Computed values

r2SCAN+U run on AgCl8Ni3 (space group P2/m) finished: mean atomic volume = 22.0 Å3/atom
r2SCAN run on Ti3HgN (space group Pm-3m) finished: net magnetization = 0.29 μB per atom
r2SCAN run on AlIr2Sc (space group Fm-3m) finished: net magnetization = 0.00 μB per atom
PBE run on bismuth thiobromide (space group Pnma) finished: ρ = 5.54 g/cc, formation energy with respect to competing phases = -10 meV/atom, cohesive energy Ec = 2.88 eV atom⁻¹
PBE run on CsAuI2 (space group Pa-3), no spin finished: ρ = 4.29 g/cc, cohesive energy Ec = 2.46 eV atom⁻¹
HSE06 run on Ca2CuS4Y (space group C2/m) finished: theoretical lowest direct bandgap = 2.17 eV
r2SCAN+rVV10 run on Cs2Li2NiO4 (space group P-1) finished: theoretical lowest direct bandgap = 0.32 eV
PBE run on glaserite-type K3O8ScV2 finished: theoretical lowest direct bandgap = 3.19 eV
r2SCAN+rVV10 run on CsK(OH)2·6H2O (space group Amm2) finished: net magnetization = 0.00 μB per atom
r2SCAN run on PtCdGa (space group P4/nmm) finished: mean atomic volume = 19.4 Å3/atom
r2SCAN run on F2FeO3 (space group P63/mmc) finished: ρ = 2.70 g/cc, cohesive energy Ec = 3.01 eV atom⁻¹
r2SCAN+U run on Ca3FeO6Rh (space group R-3c) finished: mean atomic volume = 11.8 Å3/atom; vs measured: volume = 11.94 Å³/atom (diffraction)